First-principles data

Within hybrid DFT (HSE06), chalcopyrite AIS (I$\bar{4}$2d, tetragonal) (+3% [100]/[001] shear strain) is found to have a calculated band gap of 1.51 eV. In the lab, unstrained AgInS2 (I-42d) shows a band gap of 1.87 eV (300 K).
Within B1WC, Ge2Si (I-4m2) (+3% shear strain between [001] and [110]) is found to have a calculated band gap of 0.98 eV.
rhombohedral AlB (R$\bar{3}$m, rhombohedral) was studied in hybrid DFT (HSE06), where its calculated band gap equals 0.00 eV.
15R-zinc sulphide (R3m, rhombohedral) (+3.6% [11$\bar{2}$0] uniaxial strain) was studied in GW (G0W0 from r²SCAN), where its calculated band gap equals 3.45 eV. Measurements on unstrained ZnS (sphalerite, F-43m) find a band gap of 3.7 eV (0 K).